Ga2AlSb3 [Cm], Imm2 order / AM05 / calculated bandgap 0.50 eV
montroydite (mercury monoxide) [Pnma] / revPBE+D3(BJ) / calculated bandgap 1.11 eV [experiment: band gap 2.15 eV (300 K)]
Ga2InHf2N5 [R-3m] / r²SCAN / calculated bandgap 0.45 eV
Ti2ZrMoSi4 [Pm], ε_[100] = +2.4%, uniaxial / PBE / calculated bandgap 0.00 eV
wurtzite SiGe [P63mc], -0.75% uniaxial strain along [1-100] / HSE06 / calculated bandgap 0.89 eV [experiment: Si0.5Ge0.5 (alloy, amorphous): optical gap 1.43 eV (film, hydrogenated a-Si,Ge:H, about 50 at.% Ge, magnetron sputtered, Tauc plot)]
Tl5Te3 [I4/mcm], -2% (100) biaxial strain / rev-vdW-DF2 / calculated bandgap 0.00 eV [experiment: unstrained Tl5Te3 (body-centered tetragonal, I4/mcm): band gap 0 eV (a metal, no gap)]
SrCaVO4 [I4mm], ε_[001] = -2.4%, uniaxial / PBEsol / calculated bandgap 0.00 eV
NbSeTe [P63mc] / LDA (VWN) / calculated bandgap 0.00 eV
vacancy-ordered double perovskite cesium hexachloroplatinate(IV), (001)-plane biaxial strain: +1.5%, cell clamped out of plane / PBEsol / calculated bandgap 1.99 eV [experiment: unstrained Cs2PtCl6 (Fm-3m): optical gap 2.16 eV (powder)]
Mn2SSe [P4mm] / rev-vdW-DF2 / calculated bandgap 0.00 eV
gallium(III) antimonide [R-3m], P = 2 GPa / HSE06 / calculated bandgap 0.58 eV [experiment: GaSb (zincblende, F-43m) at ambient pressure: band gap 0.75 eV (300 K)]
calcium difluoride [Fm-3m], -3% (001) biaxial strain / GW (G₀W₀@LDA) / calculated bandgap 11.14 eV [experiment: unstrained CaF2 (Fm-3m): band gap 12.5 eV]